Simulation summary

Formula & Symmetry & System & Theory & Result & experiment \\
\hline
Ge4STe3 & Cm & - & r2SCAN & E_form -0.05 eV/atom & - \\
L12 Fe3Ga & Pm-3m & - & PBE & V/N 12.3 Å3/atom & volume 12.67 Å³/atom (diffraction) \\
Li3Zn2SbO6 (010) surface & C2/m & 9.2 Å thick layer & PBE0@PBE & computed minimum vertical band gap 4.851 eV & - \\
AlGaO3 (11-20) surface & R3c & 4.9 Å thick layer & HSE06@PBE & ionization potential 8.10 eV & - \\